{"compound": "LaY₃O₆", "space_group": "R3", "system": "(0001) plane strained biaxially by -1.5%", "method": "HSE06@PBE", "calculated direct gap Eg,dir [eV]": 6.534}
{"compound": "GaSe", "system": "sheet, +2.4% equibiaxial in-plane strain", "method": "PBE", "calculated direct gap Eg,dir [eV]": 1.447}
{"compound": "wurtzite ZnS", "method": "GW (G0W0 from PBE)", "calculated direct gap Eg,dir [eV]": 3.217, "measured": "band gap = 3.91 eV (2H, 2 K, gap at Gamma)"}
{"compound": "ScInGa2O6", "space_group": "P-3m1", "system": "+2% biaxial strain in the (0001) plane", "method": "GW (G0W0 from PBEsol)", "calculated direct gap Eg,dir [eV]": 3.680}
{"compound": "Mo₄Te₃S₅", "space_group": "Cm", "system": "-1.5% (100) biaxial strain, out-of-plane dimension fixed", "method": "HSE06@PBE", "calculated direct gap Eg,dir [eV]": 1.338}
{"compound": "AlInGa2O6", "space_group": "P-3m1", "system": "+0.5% biaxial strain in the (0001) plane", "method": "HSE06", "calculated direct gap Eg,dir [eV]": 3.898}
{"compound": "Mg₂SnSiO₆", "space_group": "R3", "method": "PBE", "calculated direct gap Eg,dir [eV]": 3.208}
{"compound": "WMoO₆", "space_group": "Cmm2", "system": "at 3 GPa", "method": "HSE06@PBE", "calculated direct gap Eg,dir [eV]": 2.692}
{"compound": "Cd₂SeTe", "space_group": "P3m1", "method": "HSE06@PBE", "calculated direct gap Eg,dir [eV]": 0.935}
{"compound": "Ba₂ZrPbO₆", "space_group": "Fm3̄m", "system": "(111) plane strained biaxially by +0.75%", "method": "PBE", "calculated direct gap Eg,dir [eV]": 2.265}
{"compound": "Mo2Se3Te", "space_group": "P3m1", "system": "-3% biaxial strain in the (0001) plane", "method": "PBE0", "calculated direct gap Eg,dir [eV]": 2.288, "measured": "Mo2Se3Te (alloy, P63/mmc): optical gap = 1.42 eV (1 layer, photoluminescence peak)"}
{"compound": "InGa3S4", "space_group": "P3m1", "method": "PBE0", "calculated direct gap Eg,dir [eV]": 2.861}
{"compound": "zinc-blende SnC", "space_group": "F-43m", "method": "GW (G0W0 from PBEsol)", "calculated direct gap Eg,dir [eV]": 1.281}
{"compound": "2H-CuGaO₂", "system": "(0001) plane strained biaxially by +2%", "method": "r2SCAN", "calculated direct gap Eg,dir [eV]": 2.078, "measured": "unstrained CuGaO2 (Pna21): band gap = 1.47 eV (powder, diffuse reflectance absorption edge)"}
{"compound": "SnMoO₅", "space_group": "P2₁/m", "system": "(001) plane strained biaxially by +1.6%", "method": "HSE06@PBE", "calculated direct gap Eg,dir [eV]": 4.501}
{"compound": "BaAl₂ZrO₆", "space_group": "R32", "system": "at 8 GPa", "method": "HSE06@PBE", "calculated direct gap Eg,dir [eV]": 5.051}
{"compound": "CdZn₃O₄", "space_group": "Cm", "system": "+1% [100] uniaxial strain", "method": "PBE+D3(BJ)", "calculated direct gap Eg,dir [eV]": 0.453, "measured": "CdZn3O4 (alloy, P63mc): band gap = 2.46 eV (film, near-band-edge luminescence)"}
{"compound": "GeSi₃C₄", "space_group": "Cm", "system": "[001], [010] shear strain component = +4.5%", "method": "HSEsol", "calculated direct gap Eg,dir [eV]": 3.556}
{"compound": "Mg₃CTe", "space_group": "Pm3̄m", "method": "GW (G0W0 from PBE)", "calculated direct gap Eg,dir [eV]": 1.210}
{"compound": "Ga₃AlAs₄", "space_group": "R3m", "system": "+2% [11̄00] uniaxial strain", "method": "r2SCAN", "calculated direct gap Eg,dir [eV]": 1.018, "measured": "Ga0.75Al0.25As (alloy, F-43m): band gap = 1.81 eV (film, 300 K, direct, reflectivity)"}
{"compound": "PbMg5S3Se3", "space_group": "Cm", "system": "at 4 GPa", "method": "HSE06@PBE", "calculated direct gap Eg,dir [eV]": 3.098}
{"compound": "CsCu₂I₃", "space_group": "Cmcm", "method": "revPBE+D3(BJ)", "calculated direct gap Eg,dir [eV]": 2.199}
{"compound": "HfSnS₂Se₂", "space_group": "C2", "method": "HSEsol", "calculated direct gap Eg,dir [eV]": 1.961}
{"compound": "tetragonal PtS", "system": "(001) plane strained biaxially by +0.75%", "method": "PBE0@PBE", "calculated direct gap Eg,dir [eV]": 2.433, "measured": "unstrained PtS (P42/mmc): band gap = 0.64 eV (thermal gap)"}
{"compound": "rhombohedral perovskite LaGaO₃", "system": "R3̄c starting geometry", "method": "PBE", "calculated direct gap Eg,dir [eV]": 3.438, "measured": "LaGaO3 (orthorhombic perovskite, Pnma): band gap = 4.4 eV"}
{"compound": "Cd3Pb2SiCl18", "system": "sheet, on the lattice of Zn3Pb2SiCl18", "method": "PBEsol+D3(BJ)", "calculated direct gap Eg,dir [eV]": 1.264}
{"compound": "Sr₃Si₂As₄", "space_group": "C2/c", "method": "PBE0@PBE", "calculated direct gap Eg,dir [eV]": 2.219}
{"compound": "GeScSb₃S₇", "space_group": "P3m1", "method": "optB86b-vdW", "calculated direct gap Eg,dir [eV]": 0.697}
{"compound": "NaLaHf₂O₆", "space_group": "Fm3̄m", "method": "PBE0@PBE", "calculated direct gap Eg,dir [eV]": 5.648}
{"compound": "In₅PAs₄", "space_group": "I4̄m2", "method": "r2SCAN+D3(BJ)", "calculated direct gap Eg,dir [eV]": 0.333}
{"compound": "SiC", "space_group": "P3m1", "system": "+1.5% biaxial strain in the (0001) plane", "method": "GW (G0W0 from PBEsol)", "calculated direct gap Eg,dir [eV]": 3.809, "measured": "unstrained SiC (3C, F-43m): smallest direct gap = 6.0 eV (298 K)"}
{"compound": "InGaPAs", "space_group": "P3m1", "system": "-3% uniaxial deformation along [0001], cell otherwise fixed", "method": "GW (G0W0 from PBE)", "calculated direct gap Eg,dir [eV]": 0.670}